Computed values

* corundum-type Mg₄O₉Ta₂ [P-3c1], pressure: 3 GPa: PBEsol volume 10.6 Å³ per atom [experiment: Mg4O9Ta2 (P-3c1) at ambient pressure: volume = 10.82 Å³/atom (diffraction)]
* CdFeRh4Al2 [P4/mmm]: r²SCAN volume 14.0 Å³ per atom